Calculated properties

| compound | symmetry | system | theory | remark | result | lab value |
|---|---|---|---|---|---|---|
| zirconium carbosulfide MAX phase | - | - | revTPSS | - | electronic DOS in a window of about ±0.4 eV centered on the Fermi energy 0.234 states/eV per atom | - |
| cubic AlAg3 | Pm-3m | - | MACE-MPA-0 (machine-learned potential) | - | cell volume per atom 17.2 Å^3/atom | - |
| Mn3CuN | R-3m | - | GGA-PBEsol | not the ground state | electronic DOS in a window of about ±0.4 eV centered on the Fermi energy 1.123 states/eV per atom; spin polarization near the Fermi level -7.27 %; maximum local spin moment 1.495 μB | Mn3CuN (tetragonal, P4/mmm): ordered moment 2.85 μB (for Mn, Mn I and II sites, approximate) |
| WC-type ZrS | P-6m2 | (11-20) surface, 3.5 Å film | GGA-PBEsol | doubtful: it includes the strain energy of another functional's geometry | surface energy 1.57 J/m^2 | - |
| NiAs-type nickel(II) telluride | - | Vac_Ni^0, biaxial ε∥ = +0.5% on (0001), 32 atoms/cell | GGA-PBEsol | - | mean radial displacement of the defect's first coordination shell (positive outward) -0.004 angstrom; maximum displacement of a host atom from its unrelaxed position 0.047 angstrom | - |
| orthorhombic Ru2Pt | Immm | - | BLYP | doubtful: it includes the strain energy of another functional's geometry | heat of formation 0.05 eV per atom | - |
| cubic barium stannate | Pm-3m | K_Ba, 1 out of 8 | GGA-PBE | - | energy of substitution 4.17 eV | - |
| rhombohedral TiVO3 | R3c | Pb_V, 12.5% Pb substitution | GGA-PBEsol | not the ground state | net spin magnetic moment per cell 15 μB; maximum local spin moment 1.925 μB | - |
| Pb2MoO5 | C2/m | - | HSE06@PBE | - | theoretical band-gap energy 4.19 eV | band gap 4.25 eV (single crystal, optical absorption edge) |
| ZrGa2-type TiAl2 | - | - | GGA-PBEsol | - | cell parameter a 3.901 angstrom; unit-cell edge length b 12.05 angstrom; lattice parameter c 3.972 angstrom; crystal density 3.622 g/cm3; mean nearest-neighbor separation 2.711 angstrom; smallest interatomic separation 2.696 angstrom | a = 3.959, b = 12.094 Å (diffraction, on the paper's own axes); TiAl2 (I41/amd): density 3.512 g/cm³ (X-ray density) |
| rhombohedral Cd3Zn2S3Se2(11-20) | R3m | 6.1 Å thick layer | SCAN | - | ionization energy 6.04 eV | - |
| AlN (aluminum nitride) | - | Vac_N^0 in a sheet, 32 atoms per supercell | GGA-PBE | - | theoretical largest energy gap near the Fermi level 2.792 eV; theoretical electronic gap between occupied and empty levels 0.000 eV | - |
| orthorhombic Al5PAs4 | Imm2 | - | PET-MAD-S 1.6 (machine-learned potential) | - | heat of formation -0.64 eV per atom | - |
| HfRu | - | slab model of the (110) surface, thickness ~11 Å, Li replacing the outermost Hf atoms | GGA-PBE | - | electronic DOS in a window of about ±0.2 eV centered on the Fermi energy 0.709 states/eV per atom | - |
| trigonal BeZn2SSe2(11-20) | P3m1 | 3.8 Å thick layer | GGA-PBEsol | - | theoretical minimum direct energy gap 3.099 eV | - |
| hexagonal IrAl3(11-20) | P63/mmc | 10.7 Å thick layer | GGA-PBEsol | - | electronic DOS in a window of about ±0.2 eV centered on the Fermi energy 0.238 states/eV per atom | - |
| monoclinic Pb6S3SeTe2 | P2/m | Ag_Pb (next to 4 S and 2 Te), 1 out of 12 | r²SCAN | doubtful: it includes the strain energy of another functional's geometry | energy of substitution 1.41 eV | - |
| monoclinic Mg4Zn3O7 | C2/m | - | GGA-PBE | - | lowest zone-centre optic mode frequency (negative when imaginary) 127.7 cm^-1 | - |
| orthorhombic HfTiSi4 | Amm2 | - | GGA-PBEsol | - | electronic DOS in a window of about ±0.2 eV centered on the Fermi energy 0.241 states/eV per atom | - |
| trigonal Zr3Fe4Sb2 | P31m | Vac_Zr^0, 27 atoms per supercell | GGA-PBEsol | doubtful | electronic DOS in a window of about ±0.4 eV centered on the Fermi energy 0.984 states/eV per atom; spin polarization near the Fermi level -10.86 %; net spin magnetic moment per cell 8.05 μB; maximum local spin moment 2.533 μB | - |
| SrPb2Sn3O6 | - | sheet | GGA-PBE | - | mean nearest-neighbor separation 2.295 angstrom; thickness t measured between outermost atomic centres 2.308 angstrom; cell parameter a 5.675 angstrom; unit-cell edge length b 17.02 angstrom; average distance d_avg from Pb to the 4 nearest atoms 2.309 angstrom; average distance d_avg from Sr to the 4 nearest atoms 2.365 angstrom | - |
| trigonal SnO2 (tin dioxide) | P3121 | (0001) surface, 8.3 Å thick layer | HSE06 | - | theoretical band-gap energy 3.34 eV | bulk SnO2 (P42/mnm): band gap 3.6 eV (bulk) |
| trigonal Li3Mg2 | P3m1 | Cd_Li (site 2 of 6), 1 out of 24 | PET-MAD-S 1.6 (machine-learned potential) | - | energy of substitution -0.69 eV | - |
| NaInSeTe | C2/m | (100) surface, 12.0 Å film | GGA-PBEsol | - | mean nearest-neighbor separation 2.798 angstrom; z_max − z_min of the slab's atomic positions 11.29 angstrom; smallest interatomic separation 2.595 angstrom | - |